First-principles data

[PET-OMat-S (machine-learned potential)] BaSrZr2O6 in Pmm2, -1% uniaxial strain along [100]: volume = 14.8 A^3/atom
[PBEsol] CoCdB2 in Amm2 (remark: doubtful): volume = 10.7 A^3/atom
[PBE+D3(BJ)] AlBAsSb in R3m, biaxially strained by +1.5% in the (0001) plane: volume = 21.4 A^3/atom
[PBE] AlGa5P3As3 in P3m1, 4.5 GPa: volume = 21.0 A^3/atom
[PET-OMat-S (machine-learned potential)] HfNb in Cmmm: volume = 20.0 A^3/atom
[MACE-MPA-0 (machine-learned potential)] NiCoO2 in R-3m: volume = 10.5 A^3/atom
[PBE] MgZnAl4O8 in F-43m: volume = 9.7 A^3/atom
[PBE+D3(BJ)] Au2AgIn2 in P3m1: volume = 20.2 A^3/atom
[PET-OMat-S (machine-learned potential)] AgCu7O4 in C2/m, biaxially strained by +3% in the (001) plane: volume = 13.9 A^3/atom
[PET-OMAD-S (machine-learned potential)] VMoS5 in I4mm, 4 GPa: volume = 26.7 A^3/atom
[r2SCAN] MoCu3 in P-6m2: volume = 12.8 A^3/atom
[PET-MAD-S 1.6 (machine-learned potential)] platinum dibismuthide (PtBi2) in P31m, biaxially strained by -1.2% in the (0001) plane: volume = 26.3 A^3/atom [expt.: unstrained PtBi2 (Pa-3): volume 25.09 Å³/atom (diffraction)]
[vdW-DF-cx] HfSiSe in P4/nmm: volume = 18.1 A^3/atom [expt.: volume 18.27 Å³/atom (diffraction)]
[SevenNet-0 (machine-learned potential)] InGaAl2N4 in Pm, biaxially strained by +2.25% in the (010) plane: volume = 12.6 A^3/atom
[PET-MAD-S 1.6 (machine-learned potential)] Ca4PBiO in I4mm, biaxially strained by +0.5% in the (100) plane: volume = 24.5 A^3/atom
[PET-OMat-S (machine-learned potential)] trinickel aluminide (Ni3Al) in Fm-3m: volume = 11.3 A^3/atom
[Stillinger-Weber (force field)] Cd2Zn3S5 in R3m, biaxially strained by +2.4% in the (0001) plane: volume = 22.3 A^3/atom
[r2SCAN] TiVN2 in Pmm2: volume = 9.1 A^3/atom
[optB88-vdW] ZnSnS2 in Imma: volume = 24.9 A^3/atom
[PBEsol] TiNbAlC in P-3m1, +2.4% uniaxial strain along [1-100]: volume = 14.3 A^3/atom
[PET-OMat-S (machine-learned potential)] CdZnTe2 in R3m, biaxially strained by -2.4% in the (0001) plane: volume = 31.8 A^3/atom
[r2SCAN+D4] selenium (Se) in P3121 (remark: doubtful: it relaxed to a cell whose proportions differ from the given one's by over 8%): volume = 27.3 A^3/atom [expt.: volume 26.10 Å³/atom (diffraction)]
[PET-OMAD-S (machine-learned potential)] silicon carbide (SiC) in P63mc: volume = 10.3 A^3/atom [expt.: SiC (R3m): volume 10.35 Å³/atom (diffraction)]
[PET-MAD-S 1.6 (machine-learned potential)] Au7In3Sn2Bi3 in P3m1, biaxially strained by -1.5% in the (0001) plane: volume = 24.5 A^3/atom